{"compound": "trigonal SnTiS₂Se₂", "space_group": "No. 156", "method": "PBE+D3(BJ)", "volume [Å³/atom]": 22}
{"compound": "tetragonal potassium tantalum niobium oxide K₂TaNbO₆", "space_group": "No. 123", "method": "DFT (PBE)", "calculated smallest direct gap [eV]": 2.062}
{"compound": "tetragonal strontium lead ruthenium oxide SrPbRu₂O₆", "space_group": "No. 121", "method": "r2SCAN meta-GGA", "density of states within about 0.2 eV of the Fermi level [states/eV per atom]": 0.291, "spin polarisation near the Fermi level [%]": -73.33, "largest spin moment on one atom [μB]": 1.454}
{"compound": "cubic CsSnBr3", "space_group": "Pm-3m", "method": "r2SCAN meta-GGA", "density [g/cm³]": 4.140, "mean distance to the nearest neighbour [Å]": 3.151, "lattice constant a [Å]": 5.819, "mean distance from the Sn site to its 6 nearest neighbours [Å]": 2.910, "observed": "a = 5.796 Å (cubic perovskite, synchrotron powder XRD)"}
{"compound": "monoclinic ordered Hg₀.₅Zn₀.₅S", "space_group": "No. 8", "system": "+1.6% biaxial strain in (001), no Poisson relaxation", "method": "GLLB-SC", "mean electron effective mass [m_e]": 0.11}
{"compound": "trigonal Cd₂SnSe₂Te", "space_group": "No. 164", "method": "SevenNet-l3i5 (machine-learned potential)", "bulk modulus [GPa]": 53}
{"compound": "cubic ZrSnCaSrO₆", "space_group": "No. 216", "method": "r2SCAN meta-GGA", "formation energy [eV/atom]": -3.0}
{"compound": "ZrAlPb2", "space_group": "Pmma", "method": "PET-OMat-S (machine-learned potential)", "elastic Debye temperature [K]": 123.6}